First-principles data

According to r2SCAN, TiSi2N4 (space group P4122, #91) has a mean atomic volume of 9 A^3/atom.
As measured, SrAuSb (P63/mmc) has a volume of 27.40 Å³/atom (diffraction). At the r²SCAN+rVV10 level, SrAuSb (space group P63/mmc, #194) shows a mean atomic volume of 28 A^3/atom.
According to r2SCAN, Er3Ni4Ge4 (space group Immm) has a mean atomic volume of 16 A^3/atom.
At the r2SCAN level, MgZn3S4 (space group Pmc21) shows a mean atomic volume of 21 A^3/atom.
At the r2SCAN level, BaSn2O5 (space group Immm, #71) shows a mean atomic volume of 14 A^3/atom.
According to r²SCAN+U+rVV10, YVI5 (space group C2/m, #12) has a mean atomic volume of 38 A^3/atom.
At the r2SCAN level, Mo2Fe2SiAs (space group Pmc21, #26) shows a mean atomic volume of 14 A^3/atom.
At the r²SCAN+rVV10 level, Ga3Br5 (space group P-1, #2) shows a mean atomic volume of 32 A^3/atom.
According to r2SCAN, Fe2Pd4SeS3 (space group Cm, #8) has a mean atomic volume of 15 A^3/atom.
At the r2SCAN level, BaAgZnO3 (space group Cmcm, #63) shows a mean atomic volume of 16 A^3/atom.
According to r2SCAN, KAlBi (space group C2/m, #12) has a mean atomic volume of 35 A^3/atom.
According to r²SCAN+U, Y3GaO6 (space group R-3, #148) has a mean atomic volume of 13 A^3/atom.
At the r2SCAN level, La4CuMn3P3O4Te (space group P4/nmm, #129) shows a mean atomic volume of 19 A^3/atom.
According to r2SCAN, La2SiO4 (space group P1, #1) has a mean atomic volume of 16 A^3/atom.
At the r2SCAN level, Nd2Tb4O8(O2) (space group P2/m, #10) shows a mean atomic volume of 14 A^3/atom.
According to r²SCAN+rVV10, Mn3CoP3 (space group Pnma, #62) has a mean atomic volume of 12 A^3/atom.